First-principles data

AuAsTe2 (P3m1), (11-20) surface, 4.7 Å film | PBEsol | average nearest-neighbor distance 2.618 Å | film thickness measured between the outermost atomic centers 2.814 Å | minimum nearest-neighbour distance 2.599 Å
YPdGe (F-43m) | PBE | a 6.430 Å | crystallographic density Dx 6.696 g/cm3 | average nearest-neighbor distance 2.784 Å | minimum nearest-neighbour distance 2.784 Å
4H-ZnS, neutral Zn monovacancy (site 2 of 2), supercell of 32 atoms, under zinc-rich conditions | LDA (remark: doubtful: it includes the strain energy of another functional's geometry) | E_f 4.3 eV
Ga5P2As3 (Cm), (010) surface, 7.9 Å film | PBEsol | calculated minimum direct band gap 1.194 eV [observed: bulk GaAs0.6P0.4 (alloy, F-43m): band gap 1.91 eV (300 K)]